Simulation summary

Task: estimate the r2SCAN result for Ca2Y2SiS3 [Pmmn].
Answer: bulk modulus 66 GPa

Task: estimate the r2SCAN+U result for Li3Co2(PO4)(P2O7) [P1, No. 1].
Answer: ρ 3.20 g cm⁻³ and energy above the convex hull of competing phases 44 meV per atom

Task: estimate the r2SCAN result for CaMnP2 [P21/m, No. 11].
Answer: largest local moment 3.52 μ_B, saturation magnetic polarisation Js 0.00 T, modulus of the electron spin polarization P(EF) 0.0 % and E(lowest non-FM order) − E(FM) -433 meV per magnetic atom

Q: What does r2SCAN give for CaFe5As3 [P21/m]?
A: The ρ is 6.60 g cm⁻³, the energy above the convex hull of competing phases is 44 meV per atom, the E_coh per atom is 4.08 eV per atom and the N(EF) is 0.43 per eV per atom.

Q: What does r2SCAN give for MgTi4N2 [R3m, No. 160]?
A: The mean atomic volume is 13.7 A^3/atom.

Task: estimate the r2SCAN+rVV10 result for Cs4TlSbCl12 [P4/mmm, No. 123].
Answer: ρ 3.89 g cm⁻³, energy above the convex hull of competing phases -21 meV per atom and E_coh per atom 3.01 eV per atom

Task: estimate the r2SCAN result for Na2Pb(CO3)2 [R-3].
Answer: bulk modulus 55 GPa

Q: What does PBE give for CsCl-type TlF?
A: The mean atomic volume is 20.2 A^3/atom.
In the lab, TlF (Pma2) shows a volume of 21.63 Å³/atom (diffraction).